First-principles data

1. AuHfInIr (F4̄3m, #216): HSE12s+SOC density of states within about 0.2 eV of the Fermi level 0.435 states/eV per atom, mean Fermi velocity 6.189 10⁵ m/s
2. hcp magnesium (P6₃/mmc, #194), uniaxially strained by -3.6% along [112̄0]: AM05 volume 22.2 Å³ per atom [observed: unstrained Mg (P63/mmc): volume 23.79 Å³/atom (diffraction)]
3. AlB₂GaIn₂P₆ (P1, #1): HSE calculated band gap 1.27 eV
4. AlCTaZr (P6₃mc, #186): PET-MAD-S 1.6 (machine-learned potential) formation energy -0.69 eV per atom
5. InNi₃ (Pm3̄m, #221): PBEsol+DMFT largest lasting moment of a d shell in the paramagnet 0.199 μB, largest instantaneous moment of a d shell 1.000 μB, mass enhancement of the quasiparticles 1.908
6. Ag2PbBr4 (C2/m), +1.5% biaxial strain in the (010) plane: TASK calculated band gap 3.83 eV
7. BIn₃N₄ (P4̄3m, #215): GFN1-xTB (tight binding) volume 14.0 Å³ per atom
8. AcF2I (P-3m1): HSE06+D3(BJ) lowest optical phonon at the zone centre (negative if imaginary) 36.37 cm⁻¹
9. Cl₄F₂Na₂Sn (C2/m, #12): HSE calculated band gap 4.14 eV
10. HfPtZn₄ (P6/mmm, #191): GGA-PBEsol (remark: without LO-TO splitting) highest zone-center phonon frequency 230 cm⁻¹
11. BaBr₂Sr (R3̄m, #166): HSE volume 48.0 Å³ per atom
12. InGa2P2As (P1): HSE calculated band gap 1.66 eV
13. Ag₃NaSe₄Sn (P4̄3m, #215): SCAN (remark: doubtful) mean electron effective mass 0.25 electron masses
14. Al₂EuNiZn (Fmm2, #42): HSE density of states within about 0.4 eV of the Fermi level 0.523 states/eV per atom, spin polarisation near the Fermi level 4.47 %, largest spin moment on one atom 6.944 μB
15. CsHg₂RbS₄Tl₂ (P2, #3), (001)-plane biaxial strain: +0.5%: GGA-PBEsol energy relative to the unstrained cell 0.082 meV/atom, mean in-plane stress, positive in tension 0.079 GPa
16. AlCa₂LiO₄ (I4̄2m, #121): MACE-MPA-0 (machine-learned potential) (remark: doubtful: it relaxed to a cell whose proportions differ from the given one's by over 8%; without LO-TO splitting) highest zone-center phonon frequency 634 cm⁻¹